{"formula": "CrPt7", "sg": "I4/mmm", "case": "+3% uniaxial strain along [001], other dimensions held", "xc": "PBEsol+DMFT", "largest long-lived d-shell local moment in the paramagnetic state [μ_B]": 3.566, "largest unscreened (instantaneous) d-shell local moment [μ_B]": 3.797}
{"formula": "Cs2HfF4Cl2", "sg": "C2/m, no. 12", "xc": "GGA-PBEsol", "remark": "without LO-TO splitting", "ω_max(Γ) [cm⁻¹]": 566}
{"formula": "Ni2FeTaO6", "sg": "R3, no. 146", "xc": "LAK", "net magnetization [μ_B/atom]": 0.50}
{"formula": "AuCoS2", "sg": "P2/c", "xc": "LDA", "remark": "doubtful: it includes the strain energy of another functional's geometry", "ΔEf [eV atom⁻¹]": -0.45}
{"formula": "Cd3Pb2Se4Te", "sg": "R3m, no. 160", "xc": "GGA-PBEsol", "ΔEf [eV atom⁻¹]": -0.40}
{"formula": "C4H12Br4CuN2", "sg": "C2/c, no. 15", "case": "6 GPa", "xc": "rVV10", "largest on-site spin moment [μ_B]": 0.418}
{"formula": "TaNb3N4", "sg": "P21/m", "xc": "SevenNet-l3i5 (machine-learned potential)", "remark": "without LO-TO splitting", "ω_max(Γ) [cm⁻¹]": 575}
{"formula": "NiCu6", "sg": "C2/m, no. 12", "xc": "r²SCAN", "N(E) within ~0.2 eV of EF [states/eV per atom]": 0.405}
{"formula": "HfTiIr4Zn2", "sg": "I-4m2, no. 119", "case": "+1.6% equibiaxial strain in (001)", "xc": "PET-OMat-S (machine-learned potential)", "strain-induced change in total energy [meV per atom]": 4.570, "mean in-plane stress σ∥ (positive = tensile) [GPa]": 3.281}
{"formula": "CsRbH2Cl4", "sg": "I422, no. 97", "case": "1.5 GPa", "xc": "r²SCAN", "computed direct gap Eg,dir [eV]": 6.325}
{"formula": "Hf6NiBi2", "sg": "P-62m", "xc": "LDA", "N(E) within ~0.2 eV of EF [states/eV per atom]": 0.612}
{"formula": "Hf2FeCu", "sg": "P4/mmm", "xc": "GGA-PBEsol", "B0 [GPa]": 160}
{"formula": "B2Al4P3Sb3", "sg": "P-4m2", "xc": "HSE", "computed direct gap Eg,dir [eV]": 0.455, "directional harmonic mean hole mass ⟨1/mh*⟩⁻¹ [m_e]": 0.314}
{"formula": "WAlO4", "sg": "C2/m, no. 12", "case": "+1% equibiaxial strain in (100)", "xc": "GLLB-SC", "remark": "doubtful", "me* [m_e]": 4.74}
{"formula": "Sc6Cu2Ga3Sn", "sg": "I4mm, no. 107", "xc": "r²SCAN", "ΔEf [eV atom⁻¹]": -0.52}
{"formula": "BeGeN2", "sg": "I-42d", "xc": "MACE-MPA-0 (machine-learned potential)", "B0 [GPa]": 198}
{"formula": "Au2AsSe", "sg": "R-3m, no. 166", "xc": "PET-MAD-S 1.6 (machine-learned potential)", "C44 [GPa]": 40.32, "VRH Poisson's ratio": 0.409, "isotropic aggregate VP [km s⁻¹]": 3.266, "transverse sound velocity vt of the polycrystalline aggregate [km s⁻¹]": 1.280, "θD from elastic constants [K]": 159.1}
{"formula": "Ga2S3 (gallium sesquisulfide)", "sg": "I4_1md, no. 109", "xc": "PET-OMat-S+D3(BJ) (machine-learned potential)", "cell volume per atom [Å3/atom]": 23.9, "experimental value": "Ga2S3 (Cc): volume 21.34 Å³/atom (294 K, diffraction)"}
{"formula": "MoW3S8", "sg": "Imm2, no. 44", "xc": "rev-vdW-DF2", "remark": "doubtful", "me* [m_e]": 0.58}
{"formula": "C8H8N18O8", "sg": "P-1, no. 2", "case": "-1% equibiaxial strain in (001)", "xc": "rVV10", "remark": "doubtful", "me* [m_e]": 6.85}
{"formula": "SnGe3Se4", "sg": "Pmmm", "xc": "r²SCAN", "spectral reflectance at 589 nm [%]": 67.42, "n(589 nm)": 5.385, "extinction coefficient at 589 nm": 5.035, "n(193 nm)": 0.841, "extinction coefficient at 193 nm": 1.369}
{"formula": "SrCuSBr", "sg": "P4/nmm", "xc": "GGA-PBEsol", "ΔEf [eV atom⁻¹]": -1.23}
{"formula": "ZrTiVN3", "sg": "P3m1, no. 156", "case": "-1.5% equibiaxial strain in (11-20)", "xc": "r²SCAN", "a-axis length [Å]": 3.043, "lattice parameter c [Å]": 7.308, "density [g/cm^3]": 6.489, "mean nearest-neighbour (NN) spacing [Å]": 2.103, "d_min(Zr–first shell) [Å]": 2.201, "longest Zr bond length in the first coordination shell [Å]": 2.246}
{"formula": "BrI", "sg": "Cmcm, no. 63", "xc": "r2SCAN+D3(BJ)", "directional harmonic mean hole mass ⟨1/mh*⟩⁻¹ [m_e]": 1.326}
{"formula": "Pt2Ni3Si4", "sg": "P3m1, no. 156", "xc": "PET-OMat-S (machine-learned potential)", "ΔEf [eV atom⁻¹]": -0.36}
{"formula": "Ni12AlSi3", "sg": "P4/mmm", "xc": "MACE-MPA-0 (machine-learned potential)", "C44 [GPa]": 129.5, "VRH Poisson's ratio": 0.297, "isotropic aggregate VP [km s⁻¹]": 6.369, "transverse sound velocity vt of the polycrystalline aggregate [km s⁻¹]": 3.422, "θD from elastic constants [K]": 513.1}
{"formula": "CaNb2In4", "sg": "I4/mmm, no. 139", "xc": "HSE", "C33 [GPa]": 201.1, "C44 [GPa]": 59.43, "VRH Poisson's ratio": 0.247, "isotropic aggregate VP [km s⁻¹]": 4.825, "transverse sound velocity vt of the polycrystalline aggregate [km s⁻¹]": 2.797, "θD from elastic constants [K]": 328.9}
{"formula": "Y3ScO6", "sg": "R3, no. 146", "case": "-0.8% strain applied along the [0001] axis", "xc": "HSE", "computed direct gap Eg,dir [eV]": 6.236, "strain-induced change in total energy [meV per atom]": 0.427, "uniaxial stress (+ tensile, − compressive) [GPa]": -1.246}
{"formula": "V2SnPt2S10", "sg": "Cm", "xc": "r2SCAN+D3(BJ)", "net magnetization [μ_B/atom]": 0.14}
{"formula": "SrSnS3", "sg": "Pm-3m, no. 221", "case": "12 GPa", "xc": "LDA", "N(E) within ~0.2 eV of EF [states/eV per atom]": 0.316, "Hill shear modulus [GPa]": 43.90, "polycrystalline Young's modulus (Hill) [GPa]": 117.5, "C11 [GPa]": 241.7, "C12 [GPa]": 60.66, "C44 [GPa]": 25.79}
{"formula": "NaLi2Rh3Te6", "sg": "R-3, no. 148", "xc": "HSE", "computed bandgap [eV]": 0.52}
{"formula": "InAlB2P4", "sg": "I-42m, no. 121", "xc": "r²SCAN", "B0 [GPa]": 109}